First-principles data

crystal  symmetry  system  theory  theoretical energy band gap [eV]  measured
stannous selenide  Pnma, #62  at the lattice parameters of SnS  HSE  0.58  unstrained SnSe (orthorhombic Pnma layered): band gap 0.83 eV (295 K, near-infrared absorption spectroscopy)
Fe5Co2Pt2Ni  P4/mmm  -1% uniaxial strain along [110]  GGA-PBEsol  0.00  -